According to r²SCAN+U, Y2MgCrO6 in P-1 has a volume of 11.0 Å³ per atom.

At the r²SCAN level, Pd7Cu2Ag3 in Fmmm shows a volume of 14.9 Å³ per atom.

At the r²SCAN+rVV10 level, Tl3ScSe3 in P21/m shows a volume of 28.9 Å³ per atom.

According to r²SCAN, Hf3Al in P63/mmc has a volume of 20.3 Å³ per atom.

According to r²SCAN+U, NaSrVF6 in P312 has a volume of 14.9 Å³ per atom.

At the r²SCAN level, NbFeRuGa in F-43m shows a volume of 13.8 Å³ per atom.

According to r²SCAN+U+rVV10, NaV5Br12 in P1 has a volume of 26.2 Å³ per atom.

According to r²SCAN+U+rVV10, CsKMnBr4 in P21/m has a volume of 35.5 Å³ per atom.

At the r²SCAN level, Mg2AgAu2 in C2/m shows a volume of 17.5 Å³ per atom.

According to r²SCAN, Ca6Ag2AuN in P21/c has a volume of 26.7 Å³ per atom.

At the r²SCAN level, La20Cu9O40 in P-1 shows a volume of 13.7 Å³ per atom.

According to r²SCAN+rVV10, GaAl2Sb3 in Cc has a volume of 28.9 Å³ per atom.

At the r²SCAN level, MgInGa in Amm2 shows a volume of 21.0 Å³ per atom.

At the r²SCAN level, Nb4SnC2P in P-6m2 shows a volume of 14.8 Å³ per atom.

At the r²SCAN+rVV10 level, YSc2Te in Cmcm shows a volume of 25.4 Å³ per atom.

At the r²SCAN+rVV10 level, KZnP in P-6m2 shows a volume of 23.9 Å³ per atom. As measured, KZnP (P63/mmc) has a volume of 24.48 Å³/atom (diffraction).